{"formula": "ilmenite-type lithium niobate", "sg": "R-3, No. 148", "xc": "HSEsol", "ΔHf [eV per atom]": -2.69, "measured": "LiNbO3 (rhombohedral, R3c): formation enthalpy -1342 kJ/mol (powder, 298 K, oxide melt solution calorimetry with thermochemical cycle)"}
{"formula": "Ge2SbO6", "sg": "P42/mnm, No. 136", "xc": "r2SCAN meta-GGA", "volume per atom [Å³ per atom]": 10.7}